DFT results

Cs2HAuBr6 (I4/mmm) by DFT (r2SCAN) -> calculated Eg 1.4 eV
In6S7 (P21/m), (001) biaxial strain, ε = +0.75% by hybrid DFT (HSE06) -> calculated Eg 0.9 eV [expt.: unstrained In6S7 (P21/m): band gap 0.93 eV (optical band-edge spectroscopy)]
GeH2ClI (Pna21), at 8 GPa by r²SCAN0 -> calculated Eg 5.0 eV
C14H14Cl2N2OZn (P-1), under an applied pressure of 3 GPa by HSE06+D3(BJ) -> calculated Eg 2.6 eV
MgIn2O4 (Cmce) by HSEsol -> calculated Eg 2.2 eV
CaRuC (P4/nmm), at 3 GPa by r²SCAN+SOC -> calculated Eg 0.0 eV
RuIrCu2Al2 (Fmm2) by hybrid DFT (HSE06) -> calculated Eg 0.0 eV
tetragonal CaTiO3 by SOGGA11 -> calculated Eg 2.3 eV [expt.: CaTiO3 (perovskite): band gap 3.5 eV (approximate value)]
Li7Cu (Fm-3m) by hybrid DFT (HSE06) -> calculated Eg 0.0 eV
Y2ScInN4 (Pmm2) by HSEsol -> calculated Eg 1.8 eV
Al8N2P4SbAs (Amm2), -0.75% uniaxial strain along [001] by DFT (PBEsol) -> calculated Eg 0.0 eV
Cs2LaRuO6 (Fm-3m) by DFT (PBEsol) -> calculated Eg 0.0 eV
Ru2NiAl (P4/mmm) by DFT (LDA) -> calculated Eg 0.0 eV
MgAu2Ga (Fm-3m), on the lattice of MgAu2Al by TM -> calculated Eg 0.0 eV
BaFeRhO6 (P312) by BLYP (remark: doubtful) -> calculated Eg 0.0 eV
RuTeCl (P-1), P-1 configuration, 62% heteroatomic pairs by hybrid DFT (HSE06) (remark: doubtful: the cells may differ in a second way, such as a distortion that only some of them made, so their differences needn't come from the stated change) -> calculated Eg 0.7 eV
C14H26PdO6 (P-1) by hybrid DFT (HSE06) -> calculated Eg 4.1 eV
NbPt2Al (Fm-3m) by MS1 -> calculated Eg 0.0 eV
Ti2Cu2WRu3 (P4mm) by hybrid DFT (HSE06) -> calculated Eg 0.0 eV
LaCuSb2O7Cl (P4/mmm), under an applied pressure of 12 GPa by PBEsol+DMFT -> calculated Eg 0.4 eV
cubic SrTiO3, under +3% shear between [001] and [110] by OFR2 -> calculated Eg 1.9 eV [expt.: unstrained SrTiO3 (perovskite, Pm-3m): band gap 3.25 eV (ellipsometry)]
Cu2Ga2STe3 (P1) by M08-SO -> calculated Eg 3.5 eV
Ba3W2N6 (I4/mmm) by TASK -> calculated Eg 0.0 eV
PuGa3 (Pm-3m) by DFT (PBEsol) -> calculated Eg 0.0 eV [expt.: PuGa3 (P63/mmc): band gap 0 eV (a metal, no gap)]
Nb3TeCl7 (P3m1) by r²SCAN+D3(BJ) -> calculated Eg 0.9 eV
Ti2PtAl3 (P63/mmc), (0001) biaxial strain, ε = +3% by WC -> calculated Eg 0.0 eV
Ca2SnPbAsP (P4mm), +3% biaxial strain parallel to (001), zero out-of-plane strain by HISS -> calculated Eg 0.0 eV
CsAgCdSe2 (I-4m2) by DFT (r2SCAN) -> calculated Eg 1.2 eV
Y5CoHg4 (P4/mmm), at 2 GPa by HSE03 -> calculated Eg 0.0 eV
AuTlI4 (C2/m), under an applied pressure of 1 GPa by hybrid DFT (HSE06) -> calculated Eg 1.0 eV
CsCl-type RuGa, (001) biaxial strain, ε = +1.5% by GW (G₀W₀@PBEsol) -> calculated Eg 0.0 eV
C6H6N2O2S (P-1) by HSE06+D3(BJ) -> calculated Eg 3.7 eV